Simulation summary

r2SCAN gives tetragonal Ba2TiNbO6 (P4/mmm, no. 123) a volume of 13.3 Å³ per atom.

PBE gives cristobalite-type germanium dioxide (P4_12_12, no. 92) a volume of 15.7 Å³ per atom. Experimentally, GeO2 (P42/mnm) has a volume of 9.22 Å³/atom (diffraction).

MACE-MPA-0+D3(BJ) (machine-learned potential) predicts that tetragonal ZrSnO4 (I4_1/amd, no. 141) has a volume of 13.6 Å³ per atom.

PET-OMAD-S (machine-learned potential) predicts that monoclinic Ti2SiGe (C2/m, no. 12) has a volume of 14.9 Å³ per atom.

PBEsol predicts that tetragonal WSnSi2O8 (I-4m2, no. 119) has a volume of 10.8 Å³ per atom.

rev-vdW-DF2 gives SnO (Pmn21) a volume of 19.0 Å³ per atom. In the lab, SnO (P4/nmm) shows a volume of 17.46 Å³/atom (diffraction).

PBEsol gives tetragonal Hf3C2N (I4/mmm, no. 139) a volume of 11.9 Å³ per atom.

PET-MAD-S 1.6 (machine-learned potential) gives NaZnH3 (Pm-3m) a volume of 9.7 Å³ per atom.

PET-OMat-S (machine-learned potential) gives tetragonal CuBiOTe (P4/nmm, no. 129) a volume of 20.0 Å³ per atom.

r2SCAN gives monoclinic MgHgZn2S4 (Pm, no. 6) a volume of 21.8 Å³ per atom.

PBE gives tetragonal IrRhNiAl3 (P4mm, no. 99) a volume of 13.1 Å³ per atom.

PBE predicts that orthorhombic MnIrB4 (Pmm2, no. 25) has a volume of 8.6 Å³ per atom.

PBE predicts that rhombohedral Cd4Hg4Te3SSe4 (R3m, no. 160) has a volume of 32.5 Å³ per atom.

PBE gives monoclinic In6C3Te2S (Cm, no. 8) a volume of 24.4 Å³ per atom.

PET-OMat-S (machine-learned potential) gives monoclinic LiMg2Sn (Cm, no. 8) a volume of 22.2 Å³ per atom.

PBEsol predicts that rock salt rubidium fluoride (Fm-3m, no. 225) has a volume of 22.1 Å³ per atom. Experiment gives RbF (Fm-3m) a volume of 22.43 Å³/atom (diffraction).

PBE gives face-centered cubic silver a volume of 17.8 Å³ per atom. Experimentally, it has a volume of 17.05 Å³/atom (293 K, diffraction).

PBE gives monoclinic In5P3Sb2 (Cm, no. 8) a volume of 30.6 Å³ per atom.

r2SCAN predicts that LuPtIn (P-62m) has a volume of 20.8 Å³ per atom.

PBEsol predicts that cubic strontium stannate (Pm-3m, no. 221) has a volume of 13.3 Å³ per atom. When SrSnO3 (Pnma) is measured, the volume is 13.07 Å³/atom (diffraction).

PBE predicts that GaAl2P3 (I-4m2) has a volume of 21.1 Å³ per atom.

PET-OMAD-S (machine-learned potential) predicts that monoclinic GaAl3PSb3 (Pm, no. 6) has a volume of 26.5 Å³ per atom.

PET-OMat-S (machine-learned potential) predicts that tetragonal SiC3 (P-4m2, no. 115) has a volume of 8.1 Å³ per atom.

r2SCAN predicts that tetragonal MgZnO2 (P4/mmm, no. 123) has a volume of 9.5 Å³ per atom.